{"compound": "Zr2AuAl", "space_group": "I4/mmm", "method": "SCAN+rVV10", "mean atomic volume [Å3/atom]": 19}
{"compound": "SrAl₂ZrO₆ (strontium aluminum zirconium oxide)", "space_group": "P4/mmm", "method": "MACE-MPA-0 (machine-learned potential)", "mean atomic volume [Å3/atom]": 10}
{"compound": "Pb₃SnSe₄ (lead tin selenide)", "space_group": "C2/m", "method": "GFN1-xTB (tight binding)", "mean atomic volume [Å3/atom]": 25}
{"compound": "ordered Al₀.₅Ga₀.₅Te", "space_group": "Cm", "system": "+1.5% biaxial strain in the (001) plane", "method": "rVV10", "mean atomic volume [Å3/atom]": 33}
{"compound": "LaRhSi₂ (lanthanum rhodium silicide)", "space_group": "Cmcm", "method": "DFT (r2SCAN)", "mean atomic volume [Å3/atom]": 19}
{"compound": "Co-Pd-Ni compound CoPdNi₃", "space_group": "Imm2", "method": "DFT (PBEsol)", "mean atomic volume [Å3/atom]": 11}
{"compound": "ScInSeTe₂", "space_group": "R-3m", "method": "rev-vdW-DF2", "mean atomic volume [Å3/atom]": 28}
{"compound": "rock-salt HgSe", "system": "at 6 GPa", "method": "DFT (PBEsol)", "mean atomic volume [Å3/atom]": 21, "experiment": "HgSe (F-43m) at ambient pressure: volume 28.15 Å³/atom (diffraction)"}
{"compound": "Sc3Au2Cu", "space_group": "P-3m1", "method": "BLYP", "mean atomic volume [Å3/atom]": 20}
{"compound": "Sr-Pd-Cu-Zn compound Sr₄PdCuZn₂", "space_group": "P-6m2", "method": "DFT (r2SCAN)", "mean atomic volume [Å3/atom]": 33}
{"compound": "Ta₂Nb₂SiC₂", "space_group": "R3m", "system": "R3m order with 21% unlike pairs", "method": "DFT (PBEsol)", "mean atomic volume [Å3/atom]": 14}
{"compound": "C8H18As2O4", "space_group": "C2/m", "system": "at 2 GPa", "method": "r2SCAN+D3(BJ)", "mean atomic volume [Å3/atom]": 9}